Simulation summary

ordered Sn0.375Si0.625 in Cmm2, No. 35, neutral Sn vacancy (VSn) (next to 3 Si and 1 Sn), supercell size: 32 atoms, chemical potential limit: Si-rich by DFT (PBEsol) -> E_form 2.17 eV
B2 RuAl in Pm-3m, (110) surface, 10.6 Å film by revPBE -> vacuum work function 4.70 eV
K2PtC2 (potassium platinum carbide) in P-3m1, No. 164, (11-20) surface plane, 12.7-Å-thick slab by DFT-LDA -> E_vac − E_VBM 2.52 eV
TiSnPtSe6 in Cm, sheet, 2 layers by PBE+D3(BJ) -> electron affinity (EA) 4.86 eV
natrite (sodium carbonate) by MACE-MPA-0 (machine-learned potential) -> V/N 12.2 A^3/atom [experimental value: volume 11.52 Å³/atom (diffraction)]
Pt3Hg in Pm-3m, (111) surface, 9.2 Å film by optB88-vdW (remark: doubtful: it includes the strain energy of another functional's geometry) -> specific surface energy 1.20 J m⁻²
TaWS4 (tantalum tungsten sulfide) in Pmma, No. 51, two-dimensional structure, number of layers: 2 by PBE+D3(BJ) -> mean density of states in a window of roughly ±0.2 eV centred on E_F 0.434 states/eV per atom
α-Bi2Pd in C2/m, (010) surface, 6.4 Å film by DFT (PBE) -> vacuum work function 4.22 eV
cubic strontium disilicide(001) surface, 9.7-Å-thick slab by HSE06 hybrid DFT -> theoretical band gap 0.00 eV [experimental value: bulk SrSi2 (P4332): band gap 0.04 eV (polycrystal, electrical transport)]
Cs2AgYF6 in Fm-3m, neutral Y-on-Ag antisite, 40-atom cell by DFT-LDA (remark: doubtful) -> net spin magnetisation per cell 0.250 Bohr magnetons, largest single-site spin moment (m_max) 0.072 Bohr magnetons
ThSbTe in P4/nmm, No. 129, Y substituting for Th (YTh), 1 of 8 replaced by MACE-MPA-0 (machine-learned potential) -> substitution energy -0.20 eV
Cd5HgSe5Te in P3m1, No. 156, neutral Cd vacancy (VCd) (site 1 of 5), 36-atom host supercell, chemical potentials taken from the elemental phases by DFT (PBEsol) -> E_form 2.06 eV
ordered AlP0.75As0.25 in Amm2, No. 38, neutral P vacancy (VP) (site 1 of 2), 32 atoms per supercell by r²SCAN+D4 (remark: doubtful) -> net spin magnetisation per cell 0.333 Bohr magnetons, largest single-site spin moment (m_max) 0.034 Bohr magnetons
ordered AlP0.5Sb0.5(11-20) surface in R3m, No. 160, 16.6-Å-thick slab by DFT (PBE) -> average nearest-neighbor distance ⟨d_NN⟩ 2.452 angstrom, film thickness t from the outermost nuclear positions 15.65 angstrom, minimum interatomic distance 2.340 angstrom
Ge3Si5 in R3m by GFN1-xTB (tight binding) -> theoretical maximum gap around the Fermi energy 0.205 eV, theoretical HOMO-LUMO gap 0.205 eV
LaLu5Al2O12 (lanthanum lutetium aluminum oxide) in Cm, No. 8 by DFT (PBE) -> average electron effective mass 0.39 m_e
RbAu3Se2 (rubidium gold selenide) in P-3m1, No. 164, Bi substituting for Se (BiSe), 1 of 12 replaced by revPBE+D3(BJ) (remark: doubtful: it includes the strain energy of another functional's geometry) -> substitution energy 1.71 eV
marcasite FeTe2 in Pnnm, (001) surface, 9.6 Å film by SevenNet-0 (machine-learned potential) -> specific surface energy 0.86 J m⁻²
GaAl5N6 (gallium aluminum nitride) in P31m, No. 157, (10-10) surface plane, 9.4-Å-thick slab by DFT (PBE) -> average nearest-neighbor distance ⟨d_NN⟩ 1.857 angstrom, film thickness t from the outermost nuclear positions 7.980 angstrom, minimum interatomic distance 1.792 angstrom
ordered In0.5Ga0.5Se, two-dimensional structure by DFT (PBEsol) (remark: doubtful) -> E_vac − E_VBM 6.06 eV
Si3As4 in P-43m, No. 215 by DFT-LDA -> cell length a 5.253 angstrom
L12 AlFe3 in Pm-3m, (111) surface, 10.4 Å film by DFT (PBEsol) -> average nearest-neighbor distance ⟨d_NN⟩ 2.485 angstrom, film thickness t from the outermost nuclear positions 8.670 angstrom, minimum interatomic distance 2.456 angstrom
HfSSe in R3m, No. 160, Br substituting for Se (BrSe) (site 2 of 2), 1 of 8 replaced by RPBE (remark: doubtful: it includes the strain energy of another functional's geometry) -> substitution energy 0.09 eV
Nb2O5 (niobium pentoxide) in P2/m, No. 10 by r2SCAN meta-GGA -> theoretical band gap 1.99 eV [experimental value: band gap 3.1 eV (monoclinic, powder, diffuse reflectance spectroscopy)]